DFT results

La2Y2PSbBi2 in P2/m, -1.2% biaxial strain in the (100) plane | DFT (LDA) | atomic volume: 29.1 Å^3/atom
A15 Nb3Sn in Pm-3n, -1% uniaxial strain along [111] | DFT (r2SCAN) | atomic volume: 18.6 Å^3/atom [experiment: unstrained Nb3Sn (Pm-3n): volume 18.33 Å³/atom (diffraction)]
MoP2 in #12, at 6 gigapascals | SevenNet-l3i5 (machine-learned potential) | atomic volume: 14.4 Å^3/atom
MgHfZn in #107 | r2SCAN+rVV10 | atomic volume: 18.7 Å^3/atom
SrMg6Ga2 in #123 | PBEsol+D3(BJ) | atomic volume: 22.1 Å^3/atom
MgCdMn4Te6 in #156 | DFT (r2SCAN) (remark: not the ground state) | atomic volume: 33.0 Å^3/atom
MgIn2SnAs4 in #121, at 2 gigapascals | DFT-PBEsol | atomic volume: 26.9 Å^3/atom
B3GaSb4 in P3m1 | SevenNet-0 (machine-learned potential) | atomic volume: 20.5 Å^3/atom
MgCdSe2 in P-4m2, +1.5% biaxial strain in the (100) plane | DFT (r2SCAN) | atomic volume: 28.0 Å^3/atom
InAl5N6 in #156 | DFT (r2SCAN) | atomic volume: 11.2 Å^3/atom
K2CdF6 in #225 | PET-MAD-S 1.6 (machine-learned potential) | atomic volume: 15.8 Å^3/atom
AsS2 in C2/m | rVV10 | atomic volume: 22.3 Å^3/atom